Calculated properties

When Y3In5O12 (Ia-3d) is calculated with r²SCAN, the E_f is -2.50 eV/atom.
When hexagonal InLuO₃ (P6₃cm) is calculated with r²SCANh, the E_f is -2.84 eV/atom.
We ran HSE06 on Li4SeO5 (C2/c) and found that its E_f is -1.65 eV/atom.
When monoclinic NdSb₃Te₆ (P2₁/m) is calculated with r²SCAN+rVV10, the E_f is -0.51 eV/atom.
We ran r²SCAN on ZnRuO4 (Cmmm) and found that its E_f is -1.09 eV/atom.
We ran r²SCAN on rhombohedral Cr₂Ta₂C₃ (R3̄m) and found that its E_f is -0.37 eV/atom.
We ran r²SCAN on tetragonal Hf₅BN₄ (I4/m) and found that its E_f is -1.72 eV/atom.
When Fe5Al4Si (P4/mmm) is calculated with r²SCAN, the E_f is -0.23 eV/atom.
We ran r²SCAN+rVV10 on orthorhombic In₂Te₂S (Imm2) and found that its E_f is -0.49 eV/atom.
When rhombohedral GaCo₈Fe₄Si₃ (R3̄m) is calculated with r²SCAN, the E_f is -0.39 eV/atom.
When cubic Cs₃AsS₄ (I4̄3m) is calculated with r²SCAN+rVV10, the E_f is -1.03 eV/atom.
We ran r²SCAN on CrB-type SrSi and found that its E_f is -0.55 eV/atom. In experiments on SrSi (Cmcm), the formation enthalpy is -103.4 kJ/mol (powder, 298 K, Knudsen effusion mass spectrometry and weight loss).
We ran revTPSS on hexagonal Tl₃Ba (P6₃/mmc) and found that its E_f is -0.34 eV/atom.
When cristobalite-type BPO4 (I-4) is calculated with r²SCAN, the E_f is -2.48 eV/atom.
We ran r²SCANh on Ba3HfTa4O15 (Pc) and found that its E_f is -3.38 eV/atom.
When tetragonal CuRa₂TeO₆ (I4/mmm) is calculated with HSE06, the E_f is -1.74 eV/atom.
When rhombohedral InBiTe (R3̄m) is calculated with r²SCAN+rVV10, the E_f is -0.27 eV/atom.
We ran r²SCAN+U on YMn7O12 (Im-3) and found that its E_f is -2.25 eV/atom.
We ran r²SCAN+rVV10 on orthorhombic ScZnRbTe₃ (Cmcm) and found that its E_f is -1.17 eV/atom.
We ran r²SCAN on tetragonal TiAlLiO₄ (P4₃22) and found that its E_f is -3.10 eV/atom.
When scheelite-type CrYO₄ is calculated with r²SCAN+U, the E_f is -2.78 eV/atom.
We ran r²SCAN+U+rVV10 on monoclinic Tl₄Ni₇P₆O₂₄ (Cm) and found that its E_f is -1.92 eV/atom.
When La3GaI3 (I4132) is calculated with r²SCAN+rVV10, the E_f is -1.35 eV/atom.
We ran HSE06 on Ruddlesden–Popper Zr₂Ba₃O₇ and found that its E_f is -3.29 eV/atom.
We ran r²SCAN on rhombohedral Sn₄Ni₃Sc₄ (R3) and found that its E_f is -0.35 eV/atom.
When orthorhombic SnNiSc (Pnma) is calculated with r²SCAN, the E_f is -0.65 eV/atom.
When RbLiMgS2 (I-4m2) is calculated with r²SCAN, the E_f is -1.58 eV/atom.
We ran r²SCAN on orthorhombic Sc₄SiS₂ (Cmc2₁) and found that its E_f is -1.49 eV/atom.
When Bi2NiO6 (P42/mnm) is calculated with r²SCAN+U, the E_f is -1.06 eV/atom.
We ran r²SCAN on cubic Fe (I4̄3m) and found that its E_f is 0.10 eV/atom.
We ran r²SCAN+U on orthorhombic ScCu₃O₆ (Cmmm) and found that its E_f is -1.35 eV/atom.
We ran r²SCAN+U+rVV10 on rhombohedral NiGeO₃ (R3̄) and found that its E_f is -1.67 eV/atom.